Formula, Symmetry, System, observed, Functional, Remark, Result
TiWC, No. 156, -, -, r2SCAN meta-GGA, -, elastic stiffness constant C13 131.3 GPa; elastic stiffness constant C33 498.4 GPa; elastic stiffness constant C44 111.5 GPa; νH 0.282; isotropic aggregate VP 6.324 km/s; shear sound speed (polycrystalline) 3.482 km/s
Ni₄GeSi₃, No. 146, -, -, SevenNet-l3i5 (machine-learned potential), without LO-TO splitting, highest optical phonon frequency at Γ 354 cm⁻¹
NbW3Se4Te4, Pm, -, -, DFT-LDA, doubtful: it includes the strain energy of another functional's geometry, formation energy per atom -0.41 eV per atom
TaW₂, No. 69, +2% axial strain in the [100] direction, -, DFT (PBEsol), -, calculated band gap 0.00 eV
2H-Au, -, -, -, PET-OMat-S (machine-learned potential), -, lowest optical-branch frequency at the BZ center (negative for an imaginary mode) 36.65 cm⁻¹
Mg2SnGeO6, R3, -, -, DFT (PBE), -, static εr 13.0
Sc₂Ag₅Al, No. 166, -, -, MACE-MPA-0 (machine-learned potential), -, cell volume per atom 18.5 Å³ per atom
TlFeVF₆, No. 74, -, -, PBE+U, -, formation energy per atom -2.78 eV per atom
Na₂Li₄MnO₅, No. 107, -, -, PBE+U, -, maximum atom-resolved spin moment 3.110 Bohr magnetons
Fe2NiB, I-4, +1.5% biaxial strain in the (001) plane, -, DFT (PBEsol), -, "density of states within about 0.4 eV of the Fermi energy 0.907 states/eV per atom; DOS spin polarization near EF -25.14 %; maximum atom-resolved spin moment 1.989 Bohr magnetons; average in-plane normal stress (+ tensile, − compressive) 6.432 GPa"
NbMoN₂, No. 164, biaxially strained by -1% in the (0001) plane, -, DFT (PBEsol), -, calculated band gap 0.00 eV
GaAl₄Sb₅, No. 8, -, -, DFT-LDA, doubtful: it includes the strain energy of another functional's geometry, formation energy per atom -0.17 eV per atom
Ti₃Ir₃GeSi₂, No. 189, -, -, PET-OMat-S (machine-learned potential), -, elastic stiffness constant C44 83.44 GPa; νH 0.321; isotropic aggregate VP 5.432 km/s; shear sound speed (polycrystalline) 2.789 km/s; Debye temperature from elastic constants 377.0 K
GaPO₄, No. 20, +1.6% axial strain in the [010] direction, -, DFT (PBEsol), -, E(ε) − E(0) 0.382 meV per atom; uniaxial stress σ (positive in tension) 0.521 GPa
Pb₅S₄Se, No. 119, -, -, DFT (PBEsol), -, formation energy per atom -0.29 eV per atom
GePbCSn, P3m1, -, -, r2SCAN meta-GGA, doubtful: it includes the strain energy of another functional's geometry, formation energy per atom 0.78 eV per atom
Ga₂AlAs₃, No. 156, -, -, DFT (PBE), -, cell volume per atom 23.9 Å³ per atom
CsO, No. 71, "under uniaxial strain of +3% in the [001] direction, other dimensions fixed", -, DFT (PBE), -, hole effective mass (harmonic mean over directions) 2.094 mₑ
Ga₂AlN₃, No. 156, biaxially strained by +1% in the (0001) plane, -, r2SCAN meta-GGA, -, hole effective mass (harmonic mean over directions) 0.469 mₑ
TiCu₃O₄, No. 10, -, -, MACE-MPA-0 (machine-learned potential), -, cell volume per atom 12.0 Å³ per atom
Ga₂AlAs₂P, No. 119, -, -, PBE+D3, -, cell volume per atom 22.4 Å³ per atom
cubic BAs, No. 216, +1.12% shear deformation between [001] and [110], "unstrained BAs (zinc blende, F-43m): highest zone-centre phonon 697.7 cm⁻¹ (single crystal, Raman spectroscopy)", PET-OMat-S (machine-learned potential), without LO-TO splitting, highest optical phonon frequency at Γ 690 cm⁻¹
PdFe, R-3m, -, "PdFe (P4/mmm): ordered moment 2.9 μB (for Fe, neutron diffraction)", DFT (PBE), not the ground state, density of states within about 0.4 eV of the Fermi energy 1.148 states/eV per atom; maximum atom-resolved spin moment 2.530 Bohr magnetons
NiCoB₂, No. 11, -, -, DFT (PBEsol), -, a-axis length 3.881 angstrom; cell length b 2.966 angstrom; c-axis lattice parameter 5.354 angstrom; ρ_calc 7.507 g cm⁻³; average distance from each atom to its closest neighbor 1.940 angstrom; lattice angle β of the conventional cell 90.77 degrees
HfZr2O6, C2, -2.4% uniaxial strain along [100], -, DFT (PBEsol), -, cell volume per atom 24.7 Å³ per atom
α-Li₃N, -, -, -, DFT (PBE), -, lowest optical-branch frequency at the BZ center (negative for an imaginary mode) -67.77 cm⁻¹
RuCoNiAl, No. 216, -, -, PET-OMat-S (machine-learned potential), -, bulk modulus B 188 GPa
SiO₂, No. 5, -, "SiO2 (P42/mnm): optical gap 8.75 eV (single crystal, 290 K, optical absorption threshold)", HSE06@PBE, -, calculated minimum direct band gap 7.488 eV
BiFeO₃, No. 161, "-1.5% biaxial strain in (0001), no Poisson relaxation", unstrained BiFeO3 (R3c): ordered moment 3.75 μB (for Fe), HSEsol, not the ground state, maximum atom-resolved spin moment 3.977 Bohr magnetons
Ta₃GeO₈, No. 121, -, -, MACE-MPA-0 (machine-learned potential), -, formation energy per atom -2.51 eV per atom
PbZrO₃, No. 99, -, -, DFT-LDA, -, calculated band gap 2.14 eV
BaSe₂, No. 63, -, BaSe2 (C2/c): volume 33.10 Å³/atom (diffraction), PET-OMat-S (machine-learned potential), -, cell volume per atom 37.3 Å³ per atom